Mg2Cd4HgSe7 (#160) was studied in PET-MAD-S 1.6 (machine-learned potential), where its elastic stiffness coefficient c44 equals 13.99 GPa, its Poisson's ratio (Voigt–Reuss–Hill average) equals 0.353, its longitudinal wave velocity of the polycrystalline aggregate equals 3.626 km s⁻¹, its vt (polycrystal) equals 1.727 km s⁻¹ and its Debye temperature from elastic constants equals 189.9 K.
SnWO5 (#107) was studied in SCAN, where its effective mass of electrons equals 1.37 m_0.
Within revPBE, BaHfNi4Al6 (P6/mmm) is found to have a N(E) within ~0.4 eV of EF of 0.588 states/eV per atom.
Bi2STe2 (#160) (at 1.5 GPa) was studied in HSE06@PBE, where its calculated bandgap equals 0.86 eV. Measurements on Bi2STe2 (R-3m) at ambient pressure find a band gap of 0.22 eV (polycrystal, from the Seebeck coefficient against temperature).
trigonal Te (#152) (uniaxial ε_[11-20] = +1.5%, ε⊥ = 0) was studied in LDA, where its E_strain equals 1.273 meV per atom and its uniaxial normal stress (compression negative) equals 0.818 GPa.
Within r2SCAN, LiCr3O8 (Pnnm) (no spin) is found to have a lattice parameter along the a axis of 6.133 Å, a length of lattice vector b of 8.187 Å, a c of 5.445 Å, a density ρ of 3.534 g/cc and an average nearest-neighbour interatomic distance of 1.691 Å.
GaLuO3 (#146) was studied in MACE-MPA-0 (machine-learned potential), where its atomic volume equals 12.1 Å^3/atom.
Al5P4As (I-4) (-1.2% uniaxial strain along [001]) was studied in PBEsol, where its E_strain equals 0.755 meV per atom and its uniaxial normal stress (compression negative) equals -0.929 GPa.
Ta3WVC5 (#44) ((001) biaxial strain, ε = -1%) was studied in MACE-MPA-0 (machine-learned potential), where its atomic volume equals 10.6 Å^3/atom.
Within PBEsol, SnS2 (#136) is found to have an atomic volume of 23.3 Å^3/atom.
ordered W0.5Mo0.5Se0.75Te1.25 (#156) (-2% axial strain in the [0001] direction) was studied in rev-vdW-DF2, where its mean lateral strain ε_lat equals 0.163 %.
ordered ScIn0.5Ga0.5O3 (#146) (-1.5% axial strain in the [1-100] direction) was studied in r2SCAN, where its lowest Γ-point phonon frequency excluding acoustic modes (imaginary reported as negative) equals 154.5 cm^-1, its ⟨ε∞⟩ equals 4.311 and its long-wavelength index of refraction (isotropic average) equals 2.076.
Ta3SiGe4 (P-43m) was studied in r2SCAN, where its E_f equals 0.85 eV per atom.
CrP (#194) (keeping the CrAs lattice) was studied in PBEsol (remark: doubtful), where its average electron speed at the Fermi level equals 3.627 10⁵ m/s.
Within MACE-MPA-0+D3(BJ) (machine-learned potential), HfZrO4 (P-4m2) (+3.6% biaxial strain in the (001) plane) is found to have an E_strain of 48.50 meV per atom and an average in-plane normal stress (+ tensile, − compressive) of 18.13 GPa.
Ni3Ag3Sn2 (Pmm2) was studied in MACE-MPA-0 (machine-learned potential), where its bulk modulus K equals 97 GPa.
Within MACE-MPA-0 (machine-learned potential), Pt3Zn3AlPb (Amm2) (remark: doubtful: it relaxed to a cell whose proportions differ from the given one's by over 8%) is found to have an atomic volume of 16.6 Å^3/atom.
ordered Ge2.5Sn0.5N4 (#6) ((100) biaxial strain, ε = +0.5%) was studied in PBE (remark: doubtful), where its hole effective mass mh* harmonically averaged over directions equals 8.450 m_0.
Na3GdBr6 (#146) was studied in PBE, where its maximum local spin moment equals 6.765 μ_B.
Within revPBE, β-NiAl is found to have a N(E) within ~0.2 eV of EF of 0.437 states/eV per atom and an average electron speed at the Fermi level of 7.103 10⁵ m/s.
Within r2SCAN, HfMoN2 (#164) is found to have a density ρ of 11.68 g/cc, an average nearest-neighbour interatomic distance of 2.177 Å, a lattice parameter along the a axis of 3.001 Å, a c of 11.03 Å and a mean distance d_avg of the 6 nearest atoms from the Mo site of 2.179 Å.
Within PET-MAD-S 1.6 (machine-learned potential), ordered PbSe0.4Te0.6 (#160) (remark: doubtful: it relaxed to a cell whose proportions differ from the given one's by over 8%) is found to have an E_f of -0.40 eV per atom.
A free-standing 2D crystal of WS2 (in-plane εxx = εyy = -1%) was studied in PET-MAD-S 1.6 (machine-learned potential), where its lowest Γ-point phonon frequency excluding acoustic modes (imaginary reported as negative) equals 262.8 cm^-1.
GeSi3 (Pmn21) (+0.75% biaxial strain in the (001) plane) was studied in MACE-MPA-0 (machine-learned potential), where its E_strain equals 0.901 meV per atom and its average in-plane normal stress (+ tensile, − compressive) equals 0.910 GPa.
Sr4Mn2V2O9 (#69) was studied in PBE+U, where its lattice parameter along the a axis equals 7.662 Å, its length of lattice vector b equals 8.132 Å and its c equals 16.09 Å.
Within PBEsol, ordered KCl0.5Br0.5 (#166) is found to have an atomic volume of 32.8 Å^3/atom.
Within EAM (force field), ordered W0.5Mo0.5 (#65) ((100) biaxial strain, ε = -1%) is found to have a lowest Γ-point phonon frequency excluding acoustic modes (imaginary reported as negative) of 153.8 cm^-1.
ordered In0.375Ga0.375Al0.25N (#8) ((100) biaxial strain, ε = +3%) was studied in PET-MAD-S 1.6 (machine-learned potential), where its E_strain equals 23.99 meV per atom and its average in-plane normal stress (+ tensile, − compressive) equals 9.550 GPa.
Within revPBE+D3(BJ), rutile MgF2 (P42/mnm) is found to have an E_f of -3.42 eV per atom. In experiments on it, the formation enthalpy is -1124.2 kJ/mol (sellaite, 298.15 K).
Within PBE, ordered Rb0.5K0.5CaF3 (#225) (uniaxial ε_[001] = +3%, ε⊥ = 0) (remark: doubtful) is found to have a hole effective mass mh* harmonically averaged over directions of 3.939 m_0.
Within LDA, PtSi5C5Sn (#156) is found to have a N(E) within ~0.4 eV of EF of 0.119 states/eV per atom.
LaScAl2O6 (P4/mmm) was studied in PBE, where its E_f equals -3.03 eV per atom.